DFT results

barium titanium manganese oxide Ba2TiMnO6 (space group P4/mmm, tetragonal)
functional: DFT (PBE)
remark: not the ground state
density of states within about 0.2 eV of the Fermi level: 0.104 states/eV per atom
spin polarisation near the Fermi level: 93.49 %
largest spin moment on one atom: 2.729 μB

MoSiC2 (space group P63mc), -1% biaxial strain in the (0001) plane
functional: DFT (PBE)
density of states within about 0.2 eV of the Fermi level: 0.371 states/eV per atom

TaN (space group P63/mmc)
functional: r2SCAN meta-GGA
density of states within about 0.2 eV of the Fermi level: 0.146 states/eV per atom

ordered Si2.5Ge0.5C2 (space group R3m, rhombohedral)
functional: DFT-LDA
remark: doubtful
density of states within about 0.2 eV of the Fermi level: 0.127 states/eV per atom

LaMnSi2 (space group Cmcm), -2% biaxial strain in the (100) plane
functional: SCAN
density of states within about 0.2 eV of the Fermi level: 0.287 states/eV per atom
spin polarisation near the Fermi level: -16.01 %
largest spin moment on one atom: 2.171 μB
experiment: unstrained LaMnSi2 (Cmcm): ordered moment = 2.07 μB (for Mn, 2 K, neutron powder diffraction)

scandium iron oxide ScFeO3 (space group R3m, rhombohedral)
functional: revTPSS
density of states within about 0.2 eV of the Fermi level: 0.533 states/eV per atom
spin polarisation near the Fermi level: -65.83 %
largest spin moment on one atom: 2.285 μB
experiment: ScFeO3 (R3c): ordered moment = 3.71 μB (for Fe, 5 K, neutron powder diffraction)

InAsN2 (space group P-4m2, tetragonal)
functional: LAK
density of states within about 0.2 eV of the Fermi level: 0.191 states/eV per atom
mean Fermi velocity: 7.739 10⁵ m/s

TaSiCSn (space group Pmm2)
functional: DFT (PBE)
density of states within about 0.2 eV of the Fermi level: 0.579 states/eV per atom
mean Fermi velocity: 3.533 10⁵ m/s

AuHg (space group P63/mmc), on the lattice of AuSn
functional: revPBE
density of states within about 0.2 eV of the Fermi level: 0.240 states/eV per atom
mean Fermi velocity: 11.54 10⁵ m/s

ordered W0.5Mo0.5PCl (space group P-6m2, hexagonal), under 1.5 GPa
functional: PBE+D3(BJ)
density of states within about 0.2 eV of the Fermi level: 0.666 states/eV per atom

Ca4Bi2PN (space group Amm2), on the lattice of Sr4Bi2PN
functional: DFT (PBE)
density of states within about 0.2 eV of the Fermi level: 0.197 states/eV per atom

CsCl-type LiAg (space group Pm-3m, cubic)
functional: DFT (PBEsol)
density of states within about 0.2 eV of the Fermi level: 0.301 states/eV per atom

NiAs-type NiBi (space group P63/mmc)
functional: DFT (PBE)
density of states within about 0.2 eV of the Fermi level: 0.675 states/eV per atom
mean Fermi velocity: 5.839 10⁵ m/s

Sr-Tl compound SrTl (space group Pm-3m, cubic)
functional: DFT (PBE)
density of states within about 0.2 eV of the Fermi level: 0.611 states/eV per atom
mean Fermi velocity: 7.547 10⁵ m/s
Drude plasma energy (mean over directions): 5.391 eV
resistivity times mean free path, ρλ (mean over directions): 13.85 10⁻¹⁶ Ω m²

Co3PdGeSi3 (space group Pm)
functional: revPBE
density of states within about 0.2 eV of the Fermi level: 0.442 states/eV per atom

Ca3Pb (space group Pm-3m), +2% biaxial strain in the (110) plane
functional: DFT-LDA
remark: doubtful: the average over energy may be far from the value at the Fermi level itself, and can even change the other way
density of states within about 0.2 eV of the Fermi level: 0.553 states/eV per atom
mean Fermi velocity: 2.088 10⁵ m/s

Co-Ni-Cu compound Co3NiCu4 (space group C2, monoclinic)
functional: DFT (PBEsol)
density of states within about 0.2 eV of the Fermi level: 1.043 states/eV per atom
spin polarisation near the Fermi level: -68.24 %
largest spin moment on one atom: 1.574 μB

Pt
functional: DFT (PBE)
density of states within about 0.2 eV of the Fermi level: 1.875 states/eV per atom
mean Fermi velocity: 4.117 10⁵ m/s
shear modulus (Hill average): 53.40 GPa
Young's modulus (Hill average): 149.6 GPa
elastic constant C11: 307.4 GPa
elastic constant C12: 220.9 GPa
experiment: shear modulus = 64 GPa (fcc), Young's modulus = 172 GPa (in tension), C11 = 358 GPa (extrapolated to 0 K), C12 = 250.7 GPa (cubic, single crystal)

Hf-W-Ni compound HfWNi2 (space group Pmmm, orthorhombic)
functional: LAK
density of states within about 0.2 eV of the Fermi level: 0.913 states/eV per atom
mean Fermi velocity: 3.639 10⁵ m/s

CsCl-type MgPd (space group Pm-3m, cubic)
functional: r2SCAN+rVV10
density of states within about 0.2 eV of the Fermi level: 0.413 states/eV per atom

bct Sn (space group I4/mmm)
functional: DFT (PBEsol)
density of states within about 0.2 eV of the Fermi level: 0.536 states/eV per atom
mean Fermi velocity: 15.22 10⁵ m/s
shear modulus (Hill average): 13.11 GPa
Young's modulus (Hill average): 36.49 GPa
elastic constant C11: 62.03 GPa
elastic constant C12: 49.44 GPa
experiment: Sn (I41/amd): shear modulus = 20.8 GPa, Young's modulus = 53.94 GPa (polycrystal, 298 K)

Fe-Pb compound Fe2Pb (space group P63/mmc, hexagonal), at the lattice parameters of Fe2Ge
functional: DFT (PBEsol)
density of states within about 0.2 eV of the Fermi level: 0.997 states/eV per atom
spin polarisation near the Fermi level: -46.77 %
largest spin moment on one atom: 2.111 μB

Ta-W-Ti compound TaW4Ti3 (space group Cmmm, orthorhombic)
functional: r2SCAN meta-GGA
density of states within about 0.2 eV of the Fermi level: 1.078 states/eV per atom

α-MnTe, under biaxial strain of -2% in the (0001) plane
functional: DFT-LDA
remark: doubtful
density of states within about 0.2 eV of the Fermi level: 0.242 states/eV per atom